DFT results

Cs$_{2}$FeAs$_{2}$ [Ibam, orthorhombic]
functional: r2SCAN meta-GGA
volume: 35 Å³ per atom

Zr$_{8}$Fe$_{4}$B [Fd$\bar{3}$m, cubic]
functional: DFT (PBEsol)
volume: 17 Å³ per atom

Ba$_{2}$Sn$_{2}$TeSe$_{3}$ [Pc, monoclinic]
functional: HSE06+D3
volume: 31 Å³ per atom

Ruddlesden–Popper La$_{4}$Co$_{3}$O$_{10}$ [P2$_{1}$/c, monoclinic]
functional: r2SCAN+U
volume: 12 Å³ per atom

AgBiS$_{2}$ [Pnnm, orthorhombic]
functional: r2SCAN+D4
volume: 23 Å³ per atom
expt.: AgBiS2 (P-3m1): volume = 22.79 Å³/atom (diffraction)

NdAgSe$_{2}$ [P$\bar{4}$2$_{1}$m, tetragonal]
functional: r2SCAN+rVV10
volume: 26 Å³ per atom

wolframite-type NiWO$_{4}$
functional: r2SCAN+U
volume: 11 Å³ per atom
expt.: volume = 10.65 Å³/atom (diffraction)

LiGaSn$_{2}$ [C222$_{1}$, orthorhombic], non-spin-polarized
functional: r2SCAN meta-GGA
volume: 26 Å³ per atom